{"compound": "C4H10N2O2", "space_group": "Pnma, no. 62", "system": "(100) plane strained biaxially by +1.6%", "method": "HSE06+D3", "volume [Å³/atom]": 9.6, "lab value": "unstrained C4H10N2O2 (Pnma): volume 10.03 Å³/atom (293 K, diffraction)"}
{"compound": "S4SnTi", "space_group": "P-4m2, no. 115", "method": "PBEsol", "volume [Å³/atom]": 21.0}
{"compound": "C7H5Br2NO2", "space_group": "P-1, no. 2", "system": "uniaxial [001] strain of +3%", "method": "rVV10", "volume [Å³/atom]": 12.0, "lab value": "unstrained C7H5Br2NO2 (P-1): volume 12.35 Å³/atom (293 K, diffraction)"}
{"compound": "CrSe2Te4W2", "space_group": "P3m1, no. 156", "system": "NSP calculation", "method": "rev-vdW-DF2", "volume [Å³/atom]": 23.9}
{"compound": "Ru2Al3", "space_group": "I4/mmm", "method": "CHGNet 0.3.0 (machine-learned potential)", "volume [Å³/atom]": 13.9}
{"compound": "Al3Ga2P8Sc3", "space_group": "Cmm2, no. 35", "system": "(001) plane strained biaxially by +1.6%", "method": "r2SCAN", "volume [Å³/atom]": 22.8}
{"compound": "CoPd2Pt2", "space_group": "I4/mmm, no. 139", "method": "MACE-MPA-0 (machine-learned potential)", "volume [Å³/atom]": 14.7}
{"compound": "B2GeMgN4", "space_group": "I-42m, no. 121", "method": "HSE06", "volume [Å³/atom]": 8.4}
{"compound": "Pb5S3SeTe", "space_group": "R3m", "method": "PBEsol", "volume [Å³/atom]": 27.7}
{"compound": "Al5InP3Sb3", "space_group": "P3m1, no. 156", "system": "(0001) plane strained biaxially by -0.8%", "method": "r2SCAN", "volume [Å³/atom]": 25.3}
{"compound": "CdCu2GeTe4", "space_group": "I-4, no. 82", "system": "(001) plane strained biaxially by -1.5%", "method": "PBEsol", "volume [Å³/atom]": 27.9}
{"compound": "CTaZr2", "space_group": "Cmmm, no. 65", "method": "PET-OMat-S (machine-learned potential)", "volume [Å³/atom]": 17.6}
{"compound": "Al3InN4", "space_group": "R3m, no. 160", "method": "PET-OMAD-S (machine-learned potential)", "volume [Å³/atom]": 11.7}
{"compound": "AsFeMn2", "space_group": "F-43m, no. 216", "method": "SevenNet-0 (machine-learned potential)", "volume [Å³/atom]": 11.6}
{"compound": "SeTeW", "space_group": "P-6m2, no. 187", "method": "PET-OMAD-S+D3(BJ) (machine-learned potential)", "volume [Å³/atom]": 20.8}
{"compound": "LiIn3P2Te2", "space_group": "P-4m2", "method": "PBEsol", "volume [Å³/atom]": 28.4}
{"compound": "BeCdHgSe3", "space_group": "P3m1", "system": "-1% biaxial strain in the (0001) plane", "method": "PET-OMat-S (machine-learned potential)", "volume [Å³/atom]": 25.5}
{"compound": "MoTa6W5", "space_group": "Immm, no. 71", "method": "HISS", "volume [Å³/atom]": 16.6}
{"compound": "CdTe2Zn", "space_group": "P-4m2, no. 115", "system": "uniaxial [110] strain of +3%", "method": "Stillinger-Weber (force field)", "volume [Å³/atom]": 31.3}
{"compound": "Hg3S5Zn2", "space_group": "R3m, no. 160", "method": "MACE-MPA-0+D3(BJ) (machine-learned potential)", "volume [Å³/atom]": 23.3}
{"compound": "CrPbRh2", "space_group": "I4/mmm, no. 139", "method": "MACE-MPA-0 (machine-learned potential)", "volume [Å³/atom]": 16.4}
{"compound": "CoPtAl6", "space_group": "R3m", "method": "SevenNet-0 (machine-learned potential)", "volume [Å³/atom]": 15.4}
{"compound": "C14H30Cl2N4O8", "space_group": "P1, no. 1", "system": "pressurized to 3 GPa", "method": "rVV10", "volume [Å³/atom]": 7.4, "lab value": "C14H30Cl2N4O8 (P1) at ambient pressure: volume 8.63 Å³/atom (293 K, diffraction)"}
{"compound": "D03 triiron silicide", "system": "uniaxial [111] strain of -1.5%", "method": "SevenNet-0 (machine-learned potential)", "volume [Å³/atom]": 10.9, "lab value": "unstrained Fe3Si (Fm-3m): volume 11.34 Å³/atom (diffraction)"}
{"compound": "Cr3N4Nb4W", "space_group": "Amm2, no. 38", "system": "uniaxial [100] strain of +0.5%", "method": "r2SCAN", "volume [Å³/atom]": 11.5}
{"compound": "LiNbPt2", "space_group": "P4/mmm, no. 123", "system": "(001) plane strained biaxially by +2%", "method": "SevenNet-0 (machine-learned potential)", "volume [Å³/atom]": 15.7}
{"compound": "BiIn4Te3", "space_group": "I4/mmm, no. 139", "method": "r2SCAN", "volume [Å³/atom]": 30.3}
{"compound": "Cd2Mg4STe5", "space_group": "P3m1, no. 156", "method": "HSE06", "volume [Å³/atom]": 25.3}
{"compound": "SnTi2", "space_group": "P63/mmc, no. 194", "method": "r2SCAN+SOC", "volume [Å³/atom]": 18.1, "lab value": "volume 17.81 Å³/atom (diffraction)"}
{"compound": "PtSe6SnZr", "space_group": "P3m1, no. 156", "system": "(0001) plane strained biaxially by +1%", "method": "LDA", "volume [Å³/atom]": 22.7}
{"compound": "CGe4Si3", "space_group": "R3m, no. 160", "system": "(11-20) plane strained biaxially by -3%", "method": "r2SCAN", "volume [Å³/atom]": 18.2}
{"compound": "Be3CdSe2Te2", "space_group": "R3m, no. 160", "method": "PBEsol", "volume [Å³/atom]": 22.1}